First-principles data

Formula  Space group  Case  experiment  Functional  Average volume per atom [Å3/atom]
bridgmanite (magnesium metasilicate)  -  +0.75% strain applied along the [100] axis  unstrained MgSiO3 (Pnma): volume = 8.12 Å³/atom (diffraction)  DFT (LDA)  8
ScP2S4I  P4/mmm  under an applied pressure of 1.5 GPa  -  DFT (r2SCAN)  24
ZrHfAl4C5  R3m  (11-20) in-plane biaxial strain of -3%  -  SevenNet-l3i5 (machine-learned potential)  12
tetragonal rutile stannic oxide  -  -  volume = 11.92 Å³/atom (diffraction)  PET-OMAD-S+D3(BJ) (machine-learned potential)  12
CaBaZr2O6  P4mm  -  -  SevenNet-l3i5 (machine-learned potential)  15
Ga3B3N5Sb  P3m1  -  -  rev-vdW-DF2  11
In2NAs  P-4m2  -  -  r2SCAN+D3(BJ)  21
MgZn2Te3  P3m1  +1.6% biaxial strain in the (11-20) plane  -  DFT (r2SCAN)  31
Pt4MoW6Nb  Pm  (010) in-plane biaxial strain of +2%  -  SevenNet-l3i5 (machine-learned potential)  16
ZnP4 (zinc tetraphosphide)  P21/c  -  -  DFT (r2SCAN)  18
CrTi2ZrC4  C2/m  (001) in-plane biaxial strain of +1%  -  PET-OMat-S (machine-learned potential)  11
HfSSe  P21/m  -  -  optB88-vdW  24
Mn3CdO7  R-3  -  -  PBE+U  13
PbSi5C6  P3m1  -  -  PET-MAD-S 1.6 (machine-learned potential)  12
chalcopyrite ZGP  -  (001) in-plane biaxial strain of -2%  unstrained ZnGeP2 (I-42d): volume = 20.05 Å³/atom (diffraction)  PET-MAD-S 1.6 (machine-learned potential)  20
CeLaO3  P3m1  (0001) in-plane biaxial strain of +0.8%  -  CHGNet 0.3.0 (machine-learned potential)  16
In2Ca  P63/mmc  -  -  DFT (LDA)  25
ordered WS0.5SeTe0.5  P3m1  P3m1 atomic arrangement with 17% mixed pairs  -  SevenNet-l3i5+D3(BJ) (machine-learned potential)  20
Ga2Ca  R-3m  -  -  DFT (LDA)  23
cubic perovskite strontium titanium oxide  -  -  volume = 11.85 Å³/atom (diffraction)  DFT-PBEsol  12
NiPtGe  Amm2  -  -  DFT-PBEsol  14
SnHfPb2O6  P4/mmm  under an applied pressure of 5 GPa  -  PET-OMat-S (machine-learned potential)  14
WAs  I41md  -  -  MACE-MPA-0 (machine-learned potential)  16
SnBi2MgO6  Cm  under an applied pressure of 2.5 GPa  -  PET-MAD-S 1.6 (machine-learned potential)  13